Computed values

KLaNb2Se6 (P4/mmm) was studied in WC, where its density of electronic states g(E) within roughly 0.2 eV on either side of the Fermi level equals 0.503 states/eV per atom.

ordered YAlGe0.5Si0.5 (C2/m) (biaxially strained by +3% in the (100) plane) was studied in PET-OMAD-S (machine-learned potential), where its atomic volume equals 20.5 Å^3/atom.

Within SCAN, PbSrZr2O6 (P4/mmm) (on the lattice of PbSrTi2O6) (remark: doubtful) is found to have a m_e* of 0.85 m_e.

Within WC, Co8Si3Ge (Pm) (-3% uniaxial strain along [010]) (remark: doubtful: the average over energy may be far from the value at the Fermi level itself, and can even change the other way) is found to have a density of electronic states g(E) within roughly 0.4 eV on either side of the Fermi level of 1.007 states/eV per atom.

InGa5As6 (P3m1) ([0001] axis strained uniaxially by -3%) was studied in DFT (r2SCAN), where its minimum optical phonon frequency ω_min at the Γ point (imaginary modes negative) equals 34.28 1/cm.

A 2D sheet of InTe was studied in DFT-PBE, where its formation enthalpy equals -0.33 eV atom⁻¹.

Within DFT-PBE, CoNi3Si8 (Pmmm) (biaxially strained by +2% in the (001) plane) is found to have a maximum first-shell bond length around cobalt of 2.365 Å and a strain perpendicular to the (001) plane of -1.440 %.

Within DFT (LDA), ordered BaZr0.5Ti0.5O3 (Fm-3m) ([001] axis strained uniaxially by +2%) is found to have a D_calc of 6.340 g/cc, a ⟨d_NN⟩ of 2.153 Å, a shortest Zr–neighbor distance in the first coordination shell of 2.075 Å, a maximum first-shell bond length around zirconium of 2.115 Å and an average lateral strain of -0.434 %.

Within GW (G0W0@PBE), HfZrS4 (P-3m1) (+1.5% biaxial strain in the (0001) plane) is found to have a theoretical energy gap of 1.64 eV.

Within DFT (r2SCAN), MgPb2TeO6 (Fm-3m) (biaxially strained by +1.5% in the (001) plane) (remark: without LO-TO splitting) is found to have an ω_max(Γ) of 759 1/cm. In experiments on unstrained MgPb2TeO6 (Fm-3m), the highest zone-centre phonon is 761 cm⁻¹ (powder, Raman).

Within GFN1-xTB (tight binding), Ga2Al2SbAs3 (Cm) (+2.25% biaxial strain in the (010) plane) is found to have an elastic strain energy of 8.408 meV/atom and an average in-plane stress (tensile positive) of 2.473 GPa.

Within DFT-PBE, InAlO3 (R3c) is found to have a unit-cell edge length a of 5.199 Å, a c lattice constant of 13.52 Å, a D_calc of 5.977 g/cc, a ⟨d_NN⟩ of 1.951 Å, a shortest In–neighbor distance in the first coordination shell of 2.128 Å and a maximum first-shell bond length around indium of 2.301 Å.